When Mo₂O₈Zr (space group C2/m) (-1.6% uniaxial strain parallel to [001]) is calculated with r2SCAN+D3(BJ), the calculated band gap is 3.32 eV.
We ran DFT-HSE06 on LaY2Al3O9 (space group Cm) and found that its calculated band gap is 3.73 eV.
When Al5P4Sb (space group R3m) is calculated with DFT-PBEsol, the formation energy is -0.43 eV per atom.
Experimentally, Na2O (Fm-3m) has a volume of 14.25 Å³/atom (diffraction). When Na₂O (space group Fd-3m) is calculated with DFT-HSE06, the volume is 40.7 Å³ per atom.
When cubic Laves phase Al₂U (+1% uniaxial strain parallel to [001]) is calculated with DFT-PBEsol, the volume is 18.5 Å³ per atom.
In the lab, GeS2 (I-42d) shows a volume of 22.88 Å³/atom (diffraction). When GeS2 (space group P21/c) is calculated with HSE06+D3, the volume is 25.6 Å³ per atom.
When C₃Cr₂Y₂ (space group C2/m) (+2% biaxial strain parallel to (001), zero out-of-plane strain) is calculated with DFT-r2SCAN, the density of states within about 0.2 eV of the Fermi level is 0.652 states/eV per atom, the energy relative to the unstrained cell is 12.05 meV/atom and the mean in-plane stress, positive in tension is 6.830 GPa.
We ran r2SCAN+rVV10 on MgPb₃S₂Se₂ (space group R-3m) and found that its electron effective mass is 0.26 electron masses.
When FeLa₂LiO₆ (space group R-3) is calculated with DFT-PBEsol (remark: not the ground state), the hole mass (harmonic mean over directions) is 1.190 m_e and the largest spin moment on one atom is 2.280 μB.
We ran DFT (LDA) on orthorhombic CaO₃V (space group Pnma) and found that its density of states within about 0.4 eV of the Fermi level is 0.390 states/eV per atom.
We ran DFT-HSE06 on Li₂O (space group Pnma) (at p = 8 GPa) and found that its calculated smallest direct gap is 8.398 eV and its hole mass (harmonic mean over directions) is 1.420 m_e.
When C8H8Fe2N8O4S2 (space group P-1) is calculated with r2SCAN+D3(BJ) (remark: doubtful: a label or description may not fit the structure that was computed), the lowest optical phonon at the zone centre (negative if imaginary) is 26.18 cm⁻¹.
When Tl3AgH4 (space group Imm2) is calculated with DFT-PBEsol, the volume is 16.5 Å³ per atom.
Experimentally, unstrained CuNbO3 (C2/m) has a band gap of 1.89 eV (powder, diffuse reflectance). When CuNbO₃ (space group C2/m) (+1.5% uniaxial strain parallel to [001]) is calculated with DFT-HSE06, the calculated band gap is 2.27 eV.
We ran AM05 on Sr2NiPt3Si4 (space group P-4m2) and found that its formation energy is -0.86 eV per atom.
When As₂BaO₈Ti (space group P-3) (+4.5% (0001) biaxial strain) is calculated with DFT-HSE06, the calculated smallest direct gap is 4.342 eV, the energy relative to the unstrained cell is 9.719 meV/atom and the mean in-plane stress, positive in tension is 2.538 GPa.